DFT results

## CdHg3Se4 (P-43m)
mBEEF results
average volume per atom: 29.5 Å^3/atom

## RbK4F5 (C2/m)
HSE results
average volume per atom: 20.1 Å^3/atom

## orthorhombic Ti3Pb (Cmcm)
r2SCAN+rVV10 results
average volume per atom: 18.2 Å^3/atom

## trigonal SrMgAg2In2 (P-3m1)
PET-OMat-S (machine-learned potential) results
average volume per atom: 25.5 Å^3/atom

## trigonal NaCuBrI (P3m1)
PET-OMAD-S (machine-learned potential) results
average volume per atom: 30.1 Å^3/atom

## tetragonal Sc2LiAl2 (P4/mbm)
r2SCAN+rVV10 results
average volume per atom: 20.1 Å^3/atom

## CaMgTi2O6 (Pmn21)
r²SCAN results
average volume per atom: 10.5 Å^3/atom

## tetragonal Ag2Cu5 (I4/mmm)
r²SCAN results
average volume per atom: 13.1 Å^3/atom

## monoclinic Sr5SnS6 (C2/m)
PET-MAD-S 1.6 (machine-learned potential) results
average volume per atom: 27.2 Å^3/atom

## tetragonal SrCaZnN2 (I4mm)
r²SCAN results
average volume per atom: 17.6 Å^3/atom

## tetragonal In2SbTe (P4/mmm)
GGA-PBEsol results
average volume per atom: 28.3 Å^3/atom

## Mn2Hg5 (P4/mbm)
MACE-MPA-0 (machine-learned potential) results
average volume per atom: 22.0 Å^3/atom
measured: volume = 20.39 Å³/atom (diffraction)

## σ-Ni2P2O7 (P21/c)
HSE results
remark: not the ground state
average volume per atom: 10.4 Å^3/atom
measured: volume = 10.71 Å³/atom (diffraction)

## Sr2AlGeP (P21/m)
HSE results
average volume per atom: 28.7 Å^3/atom

## monoclinic Sr2Ag2Ga (C2/c)
GGA-PBEsol results
average volume per atom: 25.6 Å^3/atom

## monoclinic ZnSnBiSb (Cc)
PET-OMAD-S (machine-learned potential) results
average volume per atom: 32.3 Å^3/atom

## cubic BaGe2 (P4332)
PET-OMAD-S (machine-learned potential) results
average volume per atom: 27.2 Å^3/atom
measured: BaGe2 (I41/amd): volume = 27.76 Å³/atom (diffraction)

## monoclinic Pt8AgPd3Ge4 (Cm)
HSE results
average volume per atom: 15.3 Å^3/atom

## tetragonal YPd6Sb (P4/mmm)
PET-OMAD-S (machine-learned potential) results
average volume per atom: 16.2 Å^3/atom

## orthorhombic K2LiAlP2 (Ibam)
PET-OMAD-S (machine-learned potential) results
average volume per atom: 22.5 Å^3/atom

## Pd3Cd (P63/mmc)
GGA-PBEsol results
average volume per atom: 15.5 Å^3/atom

## orthorhombic Ba2Y2TeSe3H2 (Fmmm)
HSE results
average volume per atom: 27.6 Å^3/atom

## tetragonal RhGa3 (P42/mnm)
r²SCAN results
average volume per atom: 17.3 Å^3/atom
measured: RhGa3 (Cmc21): volume = 15.56 Å³/atom (diffraction)

## triclinic IrPd2Ge4 (P-1)
GGA-PBEsol results
average volume per atom: 16.2 Å^3/atom

## monoclinic Ti2ZrMoSe7Te (Pm)
r2SCAN+rVV10 results
average volume per atom: 23.3 Å^3/atom

## SrTcO3 (C2/m)
MACE-MPA-0 (machine-learned potential) results
average volume per atom: 15.8 Å^3/atom

## L12 TiPt3
r²SCAN results
average volume per atom: 15.1 Å^3/atom
measured: volume = 14.80 Å³/atom (diffraction)

## tetragonal Sc4NiCu3 (P4/mmm)
GGA-PBEsol results
average volume per atom: 16.2 Å^3/atom

## trigonal RaCa2As2 (P-3m1)
GGA-PBEsol results
average volume per atom: 33.1 Å^3/atom

## orthorhombic TaMn2Co3 (Cmmm)
GGA-PBEsol results
average volume per atom: 12.2 Å^3/atom

## Zn3S2Te (P3m1)
HSE results
average volume per atom: 22.8 Å^3/atom

## B20 MnSi (P213)
PET-OMat-S (machine-learned potential) results
average volume per atom: 11.6 Å^3/atom
measured: volume = 11.82 Å³/atom (diffraction)